{"formula": "Mg3SnSe2Te2", "sg": "R3m", "case": "+2.4% biaxial strain in the (11-20) plane", "xc": "PET-MAD-S 1.6 (machine-learned potential)", "average volume per atom [Å³ per atom]": 26}
{"formula": "hexagonal Ti4CdSb", "sg": "P-6m2", "xc": "r2SCAN", "average volume per atom [Å³ per atom]": 18}
{"formula": "tetragonal LaCoSb", "sg": "I41md", "xc": "r2SCAN", "average volume per atom [Å³ per atom]": 24}
{"formula": "Ga7N5P2", "sg": "I-4m2", "case": "+1% uniaxial strain along [001]", "xc": "PET-OMAD-S (machine-learned potential)", "average volume per atom [Å³ per atom]": 14}
{"formula": "Co3Pt2PdNi6", "sg": "Pmm2", "xc": "SevenNet-l3i5 (machine-learned potential)", "average volume per atom [Å³ per atom]": 12}
{"formula": "rhombohedral ZrTeFI", "sg": "R3m", "case": "ordered, space group R3m, 55% unlike pairs", "xc": "r2SCAN+D3(BJ)", "average volume per atom [Å³ per atom]": 25}
{"formula": "rhombohedral Ba6Ni5O15", "sg": "R32", "case": "(10-10) biaxial strain, ε = -1%", "xc": "r2SCAN", "average volume per atom [Å³ per atom]": 14}
{"formula": "monoclinic CrTa4NbC6", "sg": "P2/m", "xc": "HSE06", "average volume per atom [Å³ per atom]": 11}
{"formula": "trigonal MgCdS2", "sg": "P-3m1", "xc": "PBEsol", "average volume per atom [Å³ per atom]": 19}
{"formula": "tetragonal BeAg2SnS4", "sg": "I-42m", "xc": "vdW-DF3-opt2", "average volume per atom [Å³ per atom]": 21}
{"formula": "cubic Cr3Ir", "sg": "Pm-3n", "case": "(001) biaxial strain, ε = +3%", "xc": "PBEsol", "average volume per atom [Å³ per atom]": 13, "experimental value": "unstrained Cr3Ir (Pm-3n): volume 12.71 Å³/atom (diffraction)"}
{"formula": "monoclinic C2CuN2Se2", "sg": "C2/m", "case": "P = 1 GPa", "xc": "HSE06+D3(BJ)", "average volume per atom [Å³ per atom]": 17}